HISS run on Cu2Cr3SbS8 in R-3m finished: computed HISS band gap = 0.47 eV, computed smallest vertical gap relative to the band gap Eg, both from HISS = 0.00 eV
HISS run on SrDy2O4 in Pnma (remark: 4f levels left out) finished: computed HISS band gap = 6.02 eV, computed smallest vertical gap relative to the band gap Eg, both from HISS = 0.00 eV
HISS run on Cu2HgSnTe3Se in Cm, no. 8 finished: computed HISS band gap = 0.54 eV, computed smallest vertical gap relative to the band gap Eg, both from HISS = 0.06 eV
HISS run on kesterite AgCuZnSnSe4 finished: computed HISS band gap = 1.15 eV, computed smallest vertical gap relative to the band gap Eg, both from HISS = 0.00 eV; vs observed: AgCuZnSnSe4 (alloy, I-4): band gap = 1.12 eV (film)
HISS run on TiCrC2 in P6_3/mmc, no. 194 finished: computed HISS band gap = 0.00 eV